crystal, space group, case, theory, remark, result, experimental value
Cd6SeS5, "P-62m, No. 189", -, PBEsol, -, electron effective mass 0.09 m_0, -
Ta2AgCu5 intermetallic, "P4/mmm, No. 123", -, SevenNet-0 (machine-learned potential), -, "elastic stiffness c44 76.06 GPa; Hill-averaged Poisson ratio 0.382; polycrystalline longitudinal elastic wave velocity v_l 4.699 km/s; speed of sound (shear waves, polycrystal) 2.052 km/s; θ_D from the mean sound velocity 286.6 K", -
YHfInGa intermetallic, "F-43m, No. 216", -, HSE06, doubtful: it includes the strain energy of another functional's geometry, E_f -0.28 eV atom⁻¹, -
Ga3Al4P7, R3m, -, r2SCAN, -, D_calc 3.099 g/cm³; average nearest-neighbor distance 2.366 Å; a 3.867 Å; c-axis length 66.28 Å; mean distance between the phosphorus site and the 4 closest atoms 2.368 Å, -
BaSbO2Cl, "Cmcm, No. 63", -, PBEsol, -, total (electronic + ionic) dielectric constant 11.5, -
Sb2SO6, C2/c, -, r2SCAN, -, lowest zone-center optical phonon frequency (negative if imaginary) 44.54 1/cm; direction-averaged optical dielectric constant 3.889; n_∞ (orientational average) 1.972, -
V4NiPd intermetallic, "Cmmm, No. 65", ε_biax = +3% in the (001) plane, r2SCAN+rVV10, -, volume 13.0 Å3/atom, -
Zr2MgIn intermetallic, "Pmmm, No. 47", -, LAK, -, E_f -0.19 eV atom⁻¹, -
β-Si3N4, P63/m, -, DD-r2SCANH, -, theoretical lowest direct band-gap energy E_dir 7.218 eV, Si3N4 (Fd-3m): band gap 5.05 eV
lithium niobate-type magnesium titanium trioxide, -, -, HISS, -, volume 10.0 Å3/atom, MgTiO3 (R-3): volume 10.26 Å³/atom (diffraction)
RuIrAu2 intermetallic, "I-4m2, No. 119", -, LDA, -, density of states N(E) averaged over approximately E_F ± 0.2 eV 1.210 states/eV per atom; mean carrier speed at the Fermi energy 2.697 10⁵ m/s; G_Hill 66.76 GPa; modulus of elasticity (Hill average) 185.1 GPa; elastic stiffness c11 317.9 GPa; elastic stiffness c12 258.8 GPa, -
Mg3ZnGa2Al3 intermetallic, "P-62m, No. 189", -, r2SCAN, -, theoretical bandgap 0.00 eV, -